Simulation summary

compound, symmetry, system, functional, result, experimental value
orthorhombic YTiO3, -, -, HSE06 hybrid DFT, net spin moment 0.2 μB/atom, saturation moment per atom 0.166 μB (single crystal)
cubic ordered Mg2Sn0.5Si0.5O4, F-43m, -, RPBE, electron effective mass m* 0.35 m0, -
orthorhombic InBr (010) surface, Cmcm, 6.0 Å slab, GGA-PBE, E_vac − E_CBM 2.6 eV, -
Sc6Se3Te2S4, -, isolated sheet, PET-OMAD-S+D3(BJ) (machine-learned potential), ΔE_f -1.6 eV/atom, -
rock-salt ZrN, Fm-3m, "(110) surface, 8.1 Å film", GGA-PBE, average distance from each atom to its closest neighbor 2.192 angstrom; film thickness (nucleus to nucleus) 6.313 angstrom; shortest nearest-neighbor distance 2.164 angstrom, -
orthorhombic Ti3MoN2 (100) surface, Imm2, 4.2 Å slab, GGA-PBE, work function Φ 3.4 eV, -
monoclinic ordered Ge0.5Si0.5O2, P21, -, GGA-PBE, V/N 15 Å^3/atom, -
orthorhombic Fe2PtPd, Pmmm, -, GGA-PBEsol, unit cell dimension a 2.673 angstrom; unit-cell parameter b 3.716 angstrom; unit-cell edge length c 5.351 angstrom; density 12.91 g/cm^3; average distance from each atom to its closest neighbor 2.649 angstrom; shortest nearest-neighbor distance 2.646 angstrom, -